Experimentally, GaInO3 (P63/mmc) at ambient pressure has a volume of 11.42 Å³/atom (diffraction). We ran DFT (PBE) on tetragonal GaInO₃ in I4/mcm, No. 140 (at p = 12 GPa) and found that its average volume per atom is 10.5 Å3/atom. We ran PET-OMAD-S (machine-learned potential) on tetragonal ZrTiBa₂O₆ in P4/mmm, No. 123 (uniaxial strain ∥ [100]: +1%) and found that its average volume per atom is 13.6 Å3/atom. When monoclinic GeSi₂N₄ in Pm, No. 6 (-1.5% (010) biaxial strain) is calculated with DFT (PBE) (remark: doubtful), the energy difference ΔE with respect to the unstrained lattice is 7.920 meV atom⁻¹. Experiment gives GeSe (Pnma) a volume of 22.57 Å³/atom (diffraction). When rock-salt GeSe in Fm-3m is calculated with DFT-LDA, the average volume per atom is 21.0 Å3/atom. When tetragonal PtMo in P4/mmm, No. 123 is calculated with DFT-LDA, the density of states within about 0.2 eV of the Fermi energy is 0.867 states/eV per atom and the Fermi velocity averaged over the Fermi surface is 4.609 10⁵ m/s. We ran r2SCAN meta-GGA on rhombohedral ZnMg₄O₅ in R3̄m, No. 166 (+3% (101̄0) biaxial strain) and found that its hole effective mass (harmonic mean over directions) is 1.254 m₀. When unstrained Ca3BN3 (P4/mmm) is measured, the volume is 14.78 Å³/atom (diffraction). We ran PET-OMat-S (machine-learned potential) on Ca3BN3 in P4/mmm (+0.75% uniaxial strain along [100]) and found that its average volume per atom is 14.9 Å3/atom. In experiments on Ti2Ni (Fd-3m), the formation enthalpy is -80.4 kJ/mol (298 K). When cubic Ti₂Ni in Fm3̄m, No. 225 is calculated with r2SCAN meta-GGA, the formation energy from the elements is 0.06 eV per atom.